DFT results

Q: What does r²SCAN give for cesium lithium molybdate [R3, #146]?
A: The ε_∞ is 2.59.
Experiment gives CsLiMoO4 (cubic, point group -43m, F-43m) an electronic permittivity of 2.468 (single crystal, prism coupling with Sellmeier fit).